chalcopyrite cadmium germanium arsenide (I-42d), palladium on the germanium site (Pd_Ge), sublattice concentration 1/8 / hybrid DFT (HSE06) / computed widest band gap in the vicinity of the Fermi level 0.226 eV / computed energy separation between the highest filled and lowest empty states 0.000 eV; vs measured: undoped CdGeAs2 (I-42d): band gap 0.57 eV
ordered In0.4Al0.6As0.6Sb0.4 (Imm2), tin on the antimony site (Sn_Sb) (next to 4 Al), sublattice concentration 1/10 / hybrid DFT (HSE06) / computed widest band gap in the vicinity of the Fermi level 0.877 eV / computed energy separation between the highest filled and lowest empty states 0.000 eV
Li10N3Br (P-6m2) / DFT-PBEsol / computed widest band gap in the vicinity of the Fermi level 1.441 eV / computed energy separation between the highest filled and lowest empty states 1.441 eV
InAl3N3P (Pm) / hybrid DFT (HSE06) / computed widest band gap in the vicinity of the Fermi level 0.718 eV / computed energy separation between the highest filled and lowest empty states 0.718 eV
BaScAsO5 (C2/c), neutral O vacancy (site 2 of 3), 32-atom cell / hybrid DFT (HSE06) / computed widest band gap in the vicinity of the Fermi level 4.774 eV / computed energy separation between the highest filled and lowest empty states 4.774 eV
4H-ZnS (P63mc) / r²SCAN0 / computed widest band gap in the vicinity of the Fermi level 4.462 eV / computed energy separation between the highest filled and lowest empty states 4.462 eV; vs measured: band gap 3.85 eV (4H)
In2Al5P4Sb3 (Cm), neutral phosphorus-on-antimony antisite defect (P_Sb) (next to 3 Al and 1 In), 70-atom supercell / r²SCAN+rVV10 / computed widest band gap in the vicinity of the Fermi level 0.747 eV / computed energy separation between the highest filled and lowest empty states 0.747 eV
Sb6S2Se4Te3 (P1) / evGW@r²SCAN / computed widest band gap in the vicinity of the Fermi level 0.326 eV / computed energy separation between the highest filled and lowest empty states 0.326 eV
Cs2PtH4 (P42/mnm), neutral cesium-site vacancy (V_Cs), 28-atom supercell / DD-r²SCANH (remark: doubtful: the run may have ended in a false, metastable or unconverged electronic or spin state) / computed widest band gap in the vicinity of the Fermi level 3.886 eV / computed energy separation between the highest filled and lowest empty states 0.000 eV
In3Ga3P2As4 (P3m1), cadmium on the indium site (Cd_In) (next to 4 P), sublattice concentration 1/9 / hybrid DFT (HSE06) / computed widest band gap in the vicinity of the Fermi level 0.781 eV / computed energy separation between the highest filled and lowest empty states 0.000 eV
ordered In0.4Ga0.4Al0.2As (I-4m2), magnesium on the indium site (Mg_In), sublattice concentration 1/6 / hybrid DFT (HSE06) / computed widest band gap in the vicinity of the Fermi level 1.079 eV / computed energy separation between the highest filled and lowest empty states 0.000 eV
ZnO (P3m1), neutral Zn vacancy (site 1 of 6), 36-atom cell / DFT-PBEsol (remark: doubtful: the moment doesn't fit the electron count, so bands are partly filled on this k-mesh) / computed widest band gap in the vicinity of the Fermi level 0.722 eV / computed energy separation between the highest filled and lowest empty states 0.000 eV; vs measured: undoped ZnO (phase not stated): band gap 3.2 eV (near room temperature)